At the PBEsol level, Be1 Cd1 S1 Se1 (space group Pmc2_1) shows a static εr of 9.5.

At the r²SCAN level, fluorite-type PtSn2 shows a V/N of 22.7 Å³ per atom. In the lab, it shows a volume of 22.25 Å³/atom (diffraction).

At the HSE03 level, Ba1 Li1 N1 (space group P4_2/mmc) (same cell size and shape as LiSrN) shows a calculated VBM–CBM gap of 0.00 eV.

According to PBEsol, CoAuCu (space group P3m1) has a DOS within ~0.2 eV of EF of 0.961 states/eV per atom, an avg. Fermi velocity vF of 3.369 10⁵ m/s, an electron spin polarization in an energy window around EF of -67.69 % and a maximum local spin moment of 1.715 μB.

According to r²SCAN, hexagonal iron germanide (space group P6/mmm) has a V/N of 14.8 Å³ per atom. Measurements on FeGe (P213) find a volume of 12.89 Å³/atom (diffraction).

According to HSE06, N3 Nb5 V1 (space group Cm) has a formation energy per atom of -1.03 eV atom⁻¹.

According to r²SCAN, magnesium germanium nitride (MgGeN2) (space group R3m) (+3% biaxial strain in (10-10), no Poisson relaxation) has an average distance from each atom to its closest neighbor of 1.891 angstrom, a minimum first-shell distance around Ge of 1.775 angstrom and a maximum first-shell Ge–neighbour separation r_max of 1.775 angstrom.

At the HSE06 level, Co1 O2 Se2 Sr2 Zn1 (space group P3m1) (-1% uniaxial strain parallel to [11-20]) (remark: not the ground state; without LO-TO splitting) shows an ω_max(Γ) of 630 cm⁻¹.